Task: estimate the HSE result for InGaPAs (space group Cm).
Answer: calculated direct band gap 1.230 eV

Task: estimate the r²SCAN result for Ag₅In₃Bi₄ (space group Pmm2, orthorhombic).
Answer: calculated energy band gap 0.00 eV

Q: What does GGA-PBEsol give for LiBaGaP₂ (space group I4̄m2, tetragonal) (ε_[001] = -2%, uniaxial)?
A: The ⟨ε⊥⟩ is 0.479 %.

Q: What does DFT-LDA give for TiTaCoAl₅ (space group P4/mmm, tetragonal)?
A: The V/N is 14.4 Å³/atom.

Task: estimate the r²SCAN result for Ga2AlP3 (space group I-4m2).
Answer: transverse acoustic velocity vT in polycrystalline form 3.969 km s⁻¹ and θD from elastic constants 479.9 K

Q: What does DFT-LDA give for Sc₄CuAgAl₂ (space group P4/mmm, tetragonal)?
A: The V/N is 18.1 Å³/atom.

Task: estimate the r²SCAN result for Mn2OSe (space group R-3m) (remark: doubtful: it includes the strain energy of another functional's geometry).
Answer: formation energy per atom -1.21 eV atom⁻¹

Q: What does PET-OMAD-S (machine-learned potential) give for ordered Ta₀.₅Nb₀.₅C (space group P6̄m2, hexagonal) (at p = 20 GPa) (remark: without LO-TO splitting)?
A: The ω_max(Γ) is 716 cm^-1.

Task: estimate the GGA-PBE result for willemite-II silicon nitride (ε_[001] = +3%, uniaxial).
Answer: strain energy Es 6.546 meV atom⁻¹ and uniaxial stress (+ tensile, − compressive) 7.272 GPa

Task: estimate the GGA-PBE result for Ta₅W₂C₇ (space group R3̄m, rhombohedral).
Answer: electronic density of states near the Fermi level (within about 0.4 eV) 0.367 states/eV per atom

Q: What does r²SCAN give for CoZrNi2Si4 (space group Pm) (on the lattice of CoPtNi2Si4)?
A: The electronic density of states near the Fermi level (within about 0.2 eV) is 0.347 states/eV per atom.

Q: What does SCAN give for Sr₂HfRuO₆ (space group I4/m, tetragonal)?
A: The electronic density of states near the Fermi level (within about 0.2 eV) is 0.270 states/eV per atom, the spin polarization near EF is -100 % and the largest on-site spin moment is 1.445 μ_B.

Task: estimate the r²SCAN result for perovskite potassium magnesium trifluoride.
Answer: static εr 6.2
When it is measured, the static permittivity is 5.39 (single crystal, infrared reflectivity at room temperature).

Task: estimate the r²SCAN result for ordered Ge₀.₂₅Si₀.₇₅O₂ (space group P4̄m2, tetragonal).
Answer: formation energy per atom -2.68 eV atom⁻¹

Q: What does Tersoff (force field) give for silicon dioxide (space group P6₂22, hexagonal) ((0001) in-plane biaxial strain of +2%)?
A: The strain energy Es is 3.727 meV atom⁻¹ and the avg. in-plane stress (+ = tension) is 2.100 GPa.

Q: What does GGA-PBEsol give for WNbCN (space group Pm)?
A: The V/N is 11.4 Å³/atom.

Task: estimate the PET-OMat-S (machine-learned potential) result for TiVO4 (space group P21/c) (-2.4% uniaxial strain along [100]).
Answer: strain energy Es 3.999 meV atom⁻¹ and uniaxial stress (+ tensile, − compressive) -5.006 GPa

Task: estimate the Stillinger-Weber (force field) result for ordered Hg₀.₂Cd₀.₈Te (space group I4̄, tetragonal).
Answer: arithmetic mean of the Voigt and Reuss shear moduli 18.73 GPa, E_VRH 49.01 GPa, single-crystal elastic constant C11 64.65 GPa, single-crystal elastic constant C12 30.14 GPa, single-crystal elastic constant C13 32.90 GPa and single-crystal elastic constant C33 61.87 GPa

Q: What does MACE-MPA-0 (machine-learned potential) give for TiNbCo₃Al₃ (space group R3̄m, rhombohedral)?
A: The arithmetic mean of the Voigt and Reuss shear moduli is 62.79 GPa, the E_VRH is 163.9 GPa, the single-crystal elastic constant C11 is 249.1 GPa, the single-crystal elastic constant C12 is 90.55 GPa, the single-crystal elastic constant C13 is 78.14 GPa and the single-crystal elastic constant C33 is 267.9 GPa.

Q: What does PW91 give for InCrO3 (space group Pna21) (+1.6% biaxial strain in the (100) plane)?
A: The directionally averaged hole effective mass (harmonic mean) is 2.365 m_e and the largest on-site spin moment is 2.783 μ_B.
In experiments on InCrO3 (Pnma), the ordered moment is 2.5 μB (for Cr, at 1.5 K, by neutron diffraction, on a polycrystal).

Q: What does PET-MAD-S 1.6 (machine-learned potential) give for ordered Ta₀.₅Nb₀.₅PO₅ (space group Pm, monoclinic)?
A: The V/N is 12.2 Å³/atom.

Task: estimate the GGA-PBE result for SrMg₂P₂ (space group P3̄m1, trigonal) (keeping the SrMg₂As₂ lattice).
Answer: nearest-neighbor distance averaged over all atoms 2.794 Å and ⟨d⟩ from the P site to its 4 NNs 2.681 Å

Task: estimate the GGA-PBE result for a two-dimensional crystal of germanium monosulfide.
Answer: E_vac − E_CBM 3.20 eV

Task: estimate the PBE+D3(BJ) result for AgYF₂I₂ (space group R3m, rhombohedral).
Answer: V/N 26.7 Å³/atom